DFT results

| formula | space group | system | theory | remark | result | expt. |
|---|---|---|---|---|---|---|
| PtNiCu2 | Cm | (010) surface, 7.9 Å film | PBEsol | - | magnetic moment per atom 0.16 μ_B/atom | - |
| SrBiS2F | - | arsenic-for-sulfur substitution (As_S) (4-fold site) in a sheet, 25% As | WC | doubtful | workfunction 5.28 eV | - |
| Co4HfZrSi4 | C2/m | (010) surface, 7.4 Å film | PBEsol | - | workfunction 4.64 eV | - |
| Cu2Al5 | P-1 | (010) surface, 17.0 Å film | LDA | - | calculated electronic band gap 0.00 eV | - |
| TiO2 | P6222 | (10-11)-oriented surface, 3.9 Å film | r²SCAN | - | average nearest-neighbor distance 1.871 Å; film thickness (nucleus to nucleus) 2.007 Å; minimum distance between any two atoms 1.868 Å | - |
| Ti4Nb3Al9 | P4/mmm | neutral antisite aluminum on the titanium sublattice (Al_Ti) (site 3 of 3), 32-atom cell, from the pure elements | PBEsol | - | formation energy 0.57 eV | - |
| Bi2Sb2SeTe5 | Cm | nanosheet, 1 layer | PBE+D3(BJ) | - | calculated min. direct gap 1.084 eV | - |
| Ga4AlSb5 | R3m | (11-20)-oriented surface, 8.8 Å film | PBE | - | surface energy γ 0.46 J/m2 | - |
| MgSc2Se4 | I41/amd | Bi substituting for Mg, 1 in 4 | PBEsol | - | calculated maximum gap around the Fermi energy 0.828 eV; calculated energy of the lowest unoccupied state relative to the highest occupied state 0.000 eV | undoped MgSc2Se4 (Fd-3m): band gap = 2.3 eV (powder, optical absorption) |
| TiMoN2 | P-6m2 | antimony-for-molybdenum substitution (Sb_Mo), 25% Sb | vdW-DF-cx | - | N(E) within ~0.4 eV of E_F 0.417 states/eV per atom | - |
| BP | - | slab cut parallel to the (110) plane, about 10 Å thick, with N for the outermost P | PBEsol | - | E_vac − E_CBM 4.28 eV | - |
| KHg2 | - | (110) film, about 11 Å thick | LDA | - | workfunction 3.09 eV | - |
| WMoN2 | Pmc21 | neutral N vacancy (next to 4 Mo and 2 W), 32-atom cell | PBEsol | - | N(E) within ~0.4 eV of E_F 0.427 states/eV per atom | - |
| wurtzite ZnS | - | neutral zinc vacancy (V_Zn), under -0.5% of biaxial strain in the (0001) plane, 36-atom cell | RPBE | doubtful: the moment doesn't fit the electron count, so bands are partly filled on this k-mesh | total spin moment per cell 1.25 μ_B; maximum local spin moment 0.245 μ_B | - |
| W3GeSi5 | Fmm2 | - | MACE-MPA-0 (machine-learned potential) | without LO-TO splitting | highest Γ-point phonon frequency 394 cm^-1 | - |
| Fe2SeTe | Pmmn | - | PBEsol | doubtful | near-E_F spin polarization -24.87 % | - |
| chalcopyrite AgGaTe2 | - | - | r2SCAN+D3(BJ) | doubtful: it includes the strain energy of another functional's geometry | E_f -0.32 eV per atom | formation enthalpy = -119.6 kJ/mol (298 K, EMF) |
| SnSi3Ge4 | Pm | neutral germanium vacancy (V_Ge) (next to 3 Ge and 1 Si), 32-atom cell, from the pure elements | LDA | doubtful: it includes the strain energy of another functional's geometry | formation energy 1.34 eV | - |
| MgZn2O3 | P-3m1 | neutral antisite magnesium on the zinc sublattice (Mg_Zn), under +3% of biaxial strain in the (0001) plane ({111} on the underlying cubic axes), 24-atom cell, from the pure elements | PBEsol | - | formation energy -2.83 eV | - |
| Zr2Ni | I4/mcm | (101)-oriented surface, 8.0 Å film | r²SCAN | - | workfunction 3.49 eV | - |
| rutile-type SiO2 | - | (110)-oriented surface, 8.8 Å film | HSE06@PBE | - | IP 9.06 eV | SiO2 (amorphous): ionisation energy = 9.4 eV |
| RuCoPtNi | P4mm | (110)-oriented surface, 5.6 Å film | r²SCAN | - | N(E) within ~0.2 eV of E_F 1.148 states/eV per atom; near-E_F spin polarization -32.31 %; maximum local spin moment 2.096 μ_B | - |
| Sr2LaIn | Fm-3m | - | r2SCAN+rVV10 | doubtful: it includes the strain energy of another functional's geometry | Sr3In–La3In mixing energy (Fm-3m endmembers as reference) 190.3 meV atom⁻¹ | - |
| HfSn2 | P6222 | (0001)-oriented surface, 5.1 Å film | PBEsol | - | surface energy γ 1.24 J/m2 | - |
| Re2SiGe | P21 | (100) surface, 4.8 Å film | PBEsol | - | average nearest-neighbor distance 2.446 Å; film thickness (nucleus to nucleus) 3.608 Å; minimum distance between any two atoms 2.372 Å | - |
| CaSeS | Cc | neutral Se vacancy, 24-atom cell | LDA | - | largest displacement magnitude among host-lattice atoms 0.392 Å | - |
| Co4Pd | Immm | - | PW91 | - | magnetic moment per atom 1.45 μ_B/atom | - |
| Ga2AlP2Sb | P3m1 | - | PBEsol | doubtful | G_Hill 35.47 GPa; E_Hill 91.20 GPa; C11 120.6 GPa; C12 55.44 GPa; C13 35.50 GPa; C33 144.0 GPa | - |
| ZnGeHf2O6 | R3 | - | r²SCAN | - | direction-averaged hole mass m_h (harmonic mean) 2.060 mₑ | - |
| fcc Ir | Fm-3m | (001) surface, 17.3 Å film | LDA | - | N(E) within ~0.2 eV of E_F 0.958 states/eV per atom | - |
| Li2SnN2 | P-3m1 | (10-11)-oriented surface, 5.0 Å film | PBE+D3(BJ) | doubtful: it includes the strain energy of another functional's geometry | surface energy γ 1.45 J/m2 | - |
| KCu4Se3 | P4/mmm | neutral nitrogen interstitial (N_i), 32-atom cell | r²SCAN | - | N(E) within ~0.4 eV of E_F 0.392 states/eV per atom | - |